First-principles data

HfZrSbAs (space group P-3m1), neutral Sb interstitial, 32-atom cell, from the pure elements / optB88-vdW (remark: doubtful: it includes the strain energy of another functional's geometry) / defect formation enthalpy ΔH_f: 5.27 eV
Mg4In3 (space group P6_3/m) / GGA-PBEsol / DOS within ~0.4 eV of E_F: 0.403 states/eV per atom
D022 NbAl3 (space group I4/mmm), (1 0 0) surface, thickness t = 9.6 Å / HSE / calculated electronic band gap: 0.00 eV [measured: bulk NbAl3 (tI8 (Al3Ti type), I4/mmm): band gap 0 eV (a metal, no gap)]
Ta2W3 (space group R-3m), neutral W vacancy (next to 6 Ta and 2 W), 35-atom cell, Ta-rich / r²SCAN / defect formation enthalpy ΔH_f: 3.30 eV
Sc3SbSe2 (space group C2/c), Te substituting for Se (site 1 of 2), 1 in 12 / r2SCAN+SOC (remark: doubtful: it includes the strain energy of another functional's geometry) / ΔE_sub: 1.05 eV
minium (Pb3O4) / HISS+SOC / calculated maximum bandgap in the neighbourhood of the Fermi energy: 2.601 eV / calculated HOMO-LUMO energy gap ΔE_HL: 2.601 eV [measured: band gap 2.1 eV (powder, optical)]
LiFeO3 (space group P1), neutral iron vacancy (site 2 of 2), 30-atom simulation cell, with respect to the elemental phases / HSE (remark: not the ground state; doubtful) / defect formation enthalpy ΔH_f: 10.36 eV
CaYO2Cl (space group C2/m), (010) surface, 5.9 Å film / LDA / calculated direct band gap: 3.358 eV
Ti2Ta2Ge3Si5 (space group C2), neutral titanium vacancy (next to 4 Ge, 6 Si and 4 Ta), 24-atom simulation cell, with respect to the elemental phases / r2SCAN+SOC (remark: doubtful: it includes the strain energy of another functional's geometry) / defect formation enthalpy ΔH_f: 3.55 eV
In3AlP3As (space group Cm), neutral In vacancy (site 2 of 2), 32-atom cell / GGA-PBEsol / calculated HOMO-LUMO energy gap ΔE_HL: 0.000 eV
half-Heusler TiPtGe (space group F-43m), lutetium at the platinum position, 12.5% Lu doping / GGA-PBEsol (remark: doubtful: the cells may differ in a second way, such as a distortion that only some of them made, so their differences needn't come from the stated change) / highest spin magnetic moment among all atomic sites: 1.080 μ_B
RbH4VO2F4 (space group C2/c), neutral hydrogen vacancy (site 2 of 2), 24-site supercell / r2SCAN-L / net spin magnetic moment per cell: 3 μ_B / highest spin magnetic moment among all atomic sites: 1.809 μ_B
MgAgCu2 (space group I-4m2), neutral silver vacancy, 32-atom simulation cell, with respect to the elemental phases / r²SCAN / defect formation enthalpy ΔH_f: 0.94 eV
TaPt2, slab model of the (001) surface, ~10 Å thick, outermost Pt replaced by Pd / BEEF-vdW / work function Φ: 4.95 eV
MoRuGe, slab model of the (11-20) surface, roughly 8 angstroms thick, using the ordered phase's crystallographic axes, outermost ruthenium atoms replaced by cobalt / GGA-PBEsol / DOS within ~0.2 eV of E_F: 0.698 states/eV per atom
KInH (space group R-3m), (11-20) surface, 5.1 Å film / HSE / calculated electronic band gap: 0.69 eV